Calculated properties

crystal  symmetry  system  theory  remark  volume [Å³ per atom]  expt.
InPd4Mn3  I4/mmm  under 8 GPa  DFT (PBEsol)  not the ground state  14.3  -
FeCuLuBaO5  P4mm  +1.5% [110] uniaxial strain  r2SCAN meta-GGA  not the ground state  12.8  unstrained FeCuLuBaO5 (P4mm): volume = 12.58 Å³/atom (diffraction)
C5H7N11O6  P-1  -  PET-OMAD-S+D3(BJ) (machine-learned potential)  -  9.9  volume = 9.97 Å³/atom (150 K, diffraction)
UCs2O4  Cmmm  -  HSE06 hybrid DFT  -  26.9  -
CaTl2Po4  I4/mmm  -  PET-MAD-S 1.6 (machine-learned potential)  -  36.8  -
GaPbPt4Y2  P-3m1  -  r2SCAN meta-GGA  -  20.0  -
MoNbSi2C4  P3m1  P3m1 atomic arrangement with 20% mixed pairs  PET-OMat-S (machine-learned potential)  -  12.0  -
Mg4CdBeS6  P2/m  -  SCAN  -  17.5  -